DFT results

Task: estimate the HSE06 with spin-orbit coupling where it matters, averaged at 300 K, over all directions result for Be4TeS3 (space group Pmn21, #31).
Answer: mean hole mass in HSE06 0.63 mₑ

Task: estimate the HSE06 with spin-orbit coupling where it matters, averaged at 300 K, over all directions result for chalcopyrite CuAlTe2.
Answer: mean hole mass in HSE06 0.51 mₑ

Task: estimate the HSE06 with spin-orbit coupling where it matters, averaged at 300 K, over all directions result for Zn2Be4SeS5 (space group Cm, #8).
Answer: mean hole mass in HSE06 0.55 mₑ

Q: What does HSE06 with spin-orbit coupling where it matters, averaged at 300 K, over all directions give for Zn3BeSe4 (space group P-4m2, #115)?
A: The mean hole mass in HSE06 is 0.59 mₑ.

Task: estimate the HSE06 with spin-orbit coupling where it matters, averaged at 300 K, over all directions result for MgBe2N2 (space group P-3m1, #164).
Answer: mean hole mass in HSE06 1.29 mₑ

Q: What does HSE06 with spin-orbit coupling where it matters, averaged at 300 K, over all directions give for ZnBe3Se3S (space group Pmn21, #31) (carriers: holes)?
A: The mean hole mass in HSE06 is 0.63 mₑ.

Q: What does HSE06 with spin-orbit coupling where it matters, averaged at 300 K, over all directions give for CaMgSe2 (space group R-3m, #166) (carriers: holes)?
A: The mean hole mass in HSE06 is 0.69 mₑ.

Q: What does HSE06 with spin-orbit coupling where it matters, averaged at 300 K, over all directions give for MgBeTe2 (space group I-42d, #122)?
A: The mean hole mass in HSE06 is 0.62 mₑ.

Q: What does HSE06 with spin-orbit coupling where it matters, averaged at 300 K, over all directions give for MgBe3Te4 (space group I-42m, #121)?
A: The mean hole mass in HSE06 is 0.54 mₑ.

Q: What does HSE06 with spin-orbit coupling where it matters, averaged at 300 K, over all directions give for BaCd2Te3 (space group Pmn21) (carriers: holes)?
A: The mean hole mass in HSE06 is 0.62 mₑ.

Task: estimate the HSE06 with spin-orbit coupling where it matters, averaged at 300 K result for AlSiCN (space group Pmn21, #31) (carriers: holes).
Answer: mean hole mass in HSE06 0.61 mₑ

Task: estimate the HSE06 with spin-orbit coupling where it matters, averaged at 300 K, over all directions result for Ag2BeSiSe2S2 (space group C2, #5).
Answer: mean hole mass in HSE06 0.97 mₑ

Q: What does HSE06 with spin-orbit coupling where it matters, averaged at 300 K, over all directions give for Mg6ZnAlSbTe7 (space group Pma2, #28) (carriers: holes)?
A: The mean hole mass in HSE06 is 0.57 mₑ.

Task: estimate the HSE06 with spin-orbit coupling where it matters, averaged at 300 K, over all directions result for AgMgBeAlTe4 (space group Pc, #7) (carriers: holes).
Answer: mean hole mass in HSE06 0.62 mₑ

Task: estimate the HSE06 with spin-orbit coupling where it matters, averaged at 300 K, over all directions result for Be4Se3S (space group Pmn21, #31) (carriers: holes).
Answer: mean hole mass in HSE06 0.66 mₑ

Q: What does HSE06 with spin-orbit coupling where it matters, averaged at 300 K, over all directions give for PoO2 (space group Fm-3m)?
A: The mean hole mass in HSE06 is 1.07 mₑ.

Task: estimate the HSE06 with spin-orbit coupling where it matters, averaged at 300 K, over all directions result for TlGeCl3 (space group P212121).
Answer: mean hole mass in HSE06 1.04 mₑ

Task: estimate the HSE06 with spin-orbit coupling where it matters, averaged at 300 K, over all directions result for Mg2CdZn2S5 (space group Pm, #6) (carriers: holes).
Answer: mean hole mass in HSE06 0.70 mₑ

Task: estimate the HSE06 with spin-orbit coupling where it matters, averaged at 300 K result for CdBeS2 (space group I-42d, #122).
Answer: mean hole mass in HSE06 0.83 mₑ

Q: What does HSE06 with spin-orbit coupling where it matters, averaged at 300 K, over all directions give for CaBePH (space group P3m1, #156)?
A: The mean hole mass in HSE06 is 0.46 mₑ.

Task: estimate the HSE06 with spin-orbit coupling where it matters, averaged at 300 K, over all directions result for Be2SeS (space group P3m1, #156).
Answer: mean hole mass in HSE06 0.54 mₑ

In the lab, ZnP2 (P21/c) shows a hole mass of 4.27 m_e (along a, exciton reflectivity and transmission spectra).
Task: estimate the HSE06 with spin-orbit coupling where it matters, averaged at 300 K result for beta-ZnP2.
Answer: mean hole mass in HSE06 0.45 mₑ

Q: What does HSE06 with spin-orbit coupling where it matters, averaged at 300 K, over all directions give for Ca3Ge4S7 (space group R3, #146) (carriers: holes)?
A: The mean hole mass in HSE06 is 0.88 mₑ.

Task: estimate the HSE06 with spin-orbit coupling where it matters, averaged at 300 K, over all directions result for InAlP2 (space group Cm, #8).
Answer: mean hole mass in HSE06 0.68 mₑ